Simulation summary

HISS run on rhombohedral NbInMg2O6 [R3], using the Mg2LaNbO6 cell parameters finished: computed direct gap E_g,dir = 5.864 eV
PET-MAD-S 1.6+D3(BJ) (machine-learned potential) run on LiAgZnSiSe4 [I-4] (remark: without LO-TO splitting) finished: ω_max(Γ) = 430 cm^-1
AM05 run on monoclinic In3Hg2CdSb3S3 [Cm] finished: alloy formation enthalpy from the R3m parent compounds CdInSbS and HgInSbS = -1.335 meV per atom
BLYP run on hexagonal LaBa [P-6m2], using the BaSr cell parameters (remark: doubtful) finished: unscreened plasma frequency along c = 2.261 eV
DFT-r2SCAN run on tetragonal Ga2Se2Te [I4_1md] finished: static relative permittivity = 8.8
DFT-PBEsol run on tetragonal TaS4 [P4/mcc] finished: elastic constant C33 = 179.1 GPa, elastic constant C44 = 43.53 GPa, ν (Hill average) = 0.200, polycrystalline longitudinal elastic wave velocity v_l = 5.152 km/s, aggregate shear-wave velocity V_S = 3.155 km/s, θ_D from elastic constants = 393.7 K
DFT-PBEsol run on trigonal Fe3LaSr2O9 [P-3m1] finished: ΔH_f = -2.26 eV per atom
DFT-PBEsol run on delafossite CoPdO2 [R-3m] (remark: without LO-TO splitting) finished: ω_max(Γ) = 689 cm^-1; vs lab value: highest zone-centre phonon = 730 cm⁻¹ (delafossite, single crystal)
DFT-PBEsol run on rhombohedral ordered Sr0.5Ca0.5O [R-3m] finished: θ_D from elastic constants = 521.8 K
r2SCAN+D3(BJ)-ATM run on tetragonal CuAcOTe [P4/nmm] finished: static relative permittivity = 16.6
DFT (LDA) run on laitakarite (Bi4Se2S), at a pressure of 4.5 GPa (remark: without LO-TO splitting) finished: ω_max(Γ) = 227 cm^-1
DFT-PBEsol run on tetragonal Sn2ZnHgSb4 [I-4] finished: bulk modulus K = 46 GPa
DFT-PBEsol run on NaNSe3 [R-3c] finished: D_calc = 3.529 g cm⁻³, mean NN distance = 2.072 angstrom, a = 5.724 angstrom, c-axis lattice parameter = 27.26 angstrom, Se-site bond distance averaged over the first neighbor shell = 1.843 angstrom
DFT-r2SCAN run on orthorhombic PtNb3N [Pmmm] finished: ΔH_f = -0.72 eV per atom
BEEF-vdW run on orthorhombic Mo2HfTaP4 [Amm2] finished: volume per atom = 15.7 Å³ per atom
DFT-HSE06 run on orthorhombic Ga5NP3As [Imm2] finished: computed direct gap E_g,dir = 1.289 eV, directionally averaged hole effective mass (harmonic mean) = 0.227 m₀